DFT results

Compound & Symmetry & Method & V/N [Å3/atom] & experiment \\
\hline
calcium heptafluorotantalate & P2$_1$/m, no. 11 & HSE06 & 16.3 & - \\
BaRu$_2$O$_5$F$_2$ & C2, no. 5 & HSE06 & 13.8 & - \\
CsCl-type TaRu & - & PBEsol & 15.5 & volume 16.19 Å³/atom (diffraction) \\
K$_2$Mg$_2$AsP & P4/nmm, no. 129 & r2SCAN+rVV10 & 25.4 & - \\